DFT results

Li4Co3OF8 (Cm), +2% biaxial strain in the (100) plane by r²SCAN => net magnetization 0.6 μB per atom
GeF₂ (P4₂/mnm, #136) by rev-vdW-DF2 => calculated minimum direct energy gap 3.048 eV
SnGe (P6₃/mmc, #194) by PBE+D3(BJ) => DOS within ~0.2 eV of E_F 0.529 states/eV per atom
Ge₃Si₃N₈ (Pm, #6), -1.5% equibiaxial strain in (100) by LDA (remark: doubtful) => direction-averaged hole mass m_h (harmonic mean) 1.614 m0
BaRh2B2 (I4/mmm) by GGA-PBE => out-of-plane (c-axis) ρλ product 47.11 10⁻¹⁶ Ω m²
PdTe₂ (P3̄m1, #164) by GGA-PBEsol => cell volume per atom 24 Å^3/atom; vs lab value: volume 23.90 Å³/atom (113 K, diffraction)
Bi₂Te₃, two-dimensional crystal by GGA-PBEsol => E_vac − E_CBM 4.2 eV
Al₅ScN₆ (P3m1, #156) by AM05 => calculated band gap 2.9 eV
AlWCo4 (F-43m) by GGA-PBE => net magnetization 0.2 μB per atom
CdI2-type MgI2 (P-3m1), +0.8% biaxial strain in the (0001) plane by optB88-vdW => cell volume per atom 36 Å^3/atom; vs lab value: unstrained MgI2 (P-3m1): volume 34.18 Å³/atom (150 K, diffraction)
ZnSe, (110) in-plane biaxial strain of -2.25%, no out-of-plane cell relaxation by GGA-PBEsol => average nearest-neighbor distance 2.401 Å, minimum first-shell coordination distance d_min of Se 2.401 Å, distance from selenium to the furthest atom in its first coordination sphere 2.409 Å
MoB (I41/amd), -0.8% biaxial strain in the (001) plane by GGA-PBE (remark: doubtful: the average over energy may be far from the value at the Fermi level itself, and can even change the other way) => DOS within ~0.2 eV of E_F 0.314 states/eV per atom